DFT results

| Compound | Symmetry | Case | Method | Remark | Calculated electronic band gap [eV] | expt. |
|---|---|---|---|---|---|---|
| CsCdAuS2 | Cmme | on the r2SCAN+rVV10 structure | mBJ | - | 2.95 | CsCdAuS2 (orthorhombic): band gap = 3.06 eV |
| ZnY2BaO5 | Pnma | - | HSEsol | - | 4.68 | - |
| spinel V2FeO4 | - | - | HSEsol | - | 1.87 | - |
| CrCl2 (chromium dichloride) | Pnnm | - | PBE+D3 | D3 may have made this false | 0.80 | - |
| rock-salt RbBr | Fm-3m | - | HSEsol | - | 5.40 | band gap = 7.4 eV (rocksalt) |
| NiWO4 (nickel tungsten oxide) | P2/c | r2SCAN+U relaxed structure | G0W0@HSE06 with spin-orbit coupling | - | 4.56 | optical gap = 3.0 eV (from a Tauc plot that assumes an indirect gap, at room temperature, by optical absorption, on a platelet of compacted powder) |
| Ca12Al14O33 (dodecacalcium hepta-aluminate) | I-4 | - | r2SCAN+rVV10 | - | 2.09 | Ca12Al14O33 (C12A7, I-43d): band gap = 7.0 eV |
| 1T-palladium ditelluride | - | - | B3LYP | - | 0.00 | band gap = 0 eV (C6, a metal, no gap) |
| NiPS3 | C2/m | on the r2SCAN+rVV10 structure | CAM-B3LYP | - | 5.82 | optical gap = 1.8 eV (roughly, the onset of absorption above weak d–d peaks, between 10 and 400 K, by spectroscopic ellipsometry, on a single crystal) |
| NaCl-type cerium(III) nitride | - | - | vdW-DF3-opt2 | - | 0.00 | band gap = 0 eV (a metal, no gap) |
| Sn2P2Se6 (tin hexaselenohypodiphosphate) | P21/c | - | r2SCAN+rVV10 | - | 1.36 | band gap = 1.73 eV (single crystal) |
| InNd4SbS9 | P43212 | - | HSE06 | 4f levels left out | 3.13 | InNd4SbS9 (tetragonal): band gap = 2.12 eV |